{"formula": "V₂Sn₃S₇Se₃", "sg": "P3m1, trigonal", "xc": "LDA", "remark": "doubtful: it includes the strain energy of another functional's geometry", "formation energy [eV per atom]": -0.53}
{"formula": "Sr₂CdBi₂", "sg": "Cmc2₁, orthorhombic", "xc": "HSE06", "formation energy [eV per atom]": -0.85}
{"formula": "Ga₄NP₂As", "sg": "R3m, rhombohedral", "xc": "LDA", "formation energy [eV per atom]": -0.29}
{"formula": "InB₄N₅", "sg": "I4̄m2, tetragonal", "xc": "r²SCAN", "formation energy [eV per atom]": -0.69}
{"formula": "La₄RuIrAg₂", "sg": "Pm, monoclinic", "xc": "vdW-DF-C09", "formation energy [eV per atom]": -0.37}
{"formula": "BaYAgSe₃", "sg": "Cmcm, orthorhombic", "xc": "GAM", "formation energy [eV per atom]": -1.20}
{"formula": "Zr₄CN₃", "sg": "P2/m, monoclinic", "xc": "HSE06", "formation energy [eV per atom]": -1.57}
{"formula": "Ba₃PtAu₂As₃", "sg": "R32, rhombohedral", "xc": "r²SCAN", "formation energy [eV per atom]": -1.11}
{"formula": "V3MoN4", "sg": "P-6m2", "xc": "PET-OMAD-S (machine-learned potential)", "formation energy [eV per atom]": -1.23}
{"formula": "HfVF₆", "sg": "Fm3̄m, cubic", "xc": "HSE06", "remark": "doubtful: it includes the strain energy of another functional's geometry", "formation energy [eV per atom]": -3.77}
{"formula": "LaPtAs", "sg": "P6₃/mmc, hexagonal", "xc": "r²SCAN", "formation energy [eV per atom]": -1.48}
{"formula": "La₄Se₃SCl₄", "sg": "Pm, monoclinic", "xc": "LDA", "remark": "doubtful: it includes the strain energy of another functional's geometry", "formation energy [eV per atom]": -2.36}
{"formula": "TiCu4", "sg": "I4/m", "xc": "LDA", "formation energy [eV per atom]": -0.10, "expt.": "TiCu4 (Pnma): formation enthalpy = -27.65 kJ/mol (calorimetry)"}
{"formula": "Sn2GeSi", "sg": "P-6m2", "xc": "LDA", "formation energy [eV per atom]": 0.09}
{"formula": "RuPtCuAl₃", "sg": "Amm2, orthorhombic", "xc": "BLYP", "formation energy [eV per atom]": -0.55}
{"formula": "V₂Cr₂Mo", "sg": "Amm2, orthorhombic", "xc": "LDA", "remark": "doubtful: it includes the strain energy of another functional's geometry", "formation energy [eV per atom]": -0.05}
{"formula": "PbRhCl6", "sg": "R-3m", "xc": "HSE06", "remark": "doubtful: it includes the strain energy of another functional's geometry", "formation energy [eV per atom]": -0.78}
{"formula": "HfCr₅Ga₂", "sg": "P4̄m2, tetragonal", "xc": "SOGGA", "formation energy [eV per atom]": 0.00}
{"formula": "TiMnRhSn", "sg": "F4̄3m, cubic", "xc": "optB88-vdW", "formation energy [eV per atom]": -0.45}
{"formula": "Zr₃GaC", "sg": "Pm3̄m, cubic", "xc": "LDA", "formation energy [eV per atom]": -0.61}
{"formula": "Y₂LaNi", "sg": "P4mm, tetragonal", "xc": "PET-OMat-S (machine-learned potential)", "formation energy [eV per atom]": -0.12}
{"formula": "NbIr₃", "sg": "P6₃/mmc, hexagonal", "xc": "LDA", "remark": "doubtful: it includes the strain energy of another functional's geometry", "formation energy [eV per atom]": -0.64}
{"formula": "Ga₅P₂As₂Sb", "sg": "I4̄m2, tetragonal", "xc": "GGA-PBEsol", "formation energy [eV per atom]": -0.27}
{"formula": "SrCaGe₂TeS₃", "sg": "Pm, monoclinic", "xc": "r²SCAN", "formation energy [eV per atom]": -1.14}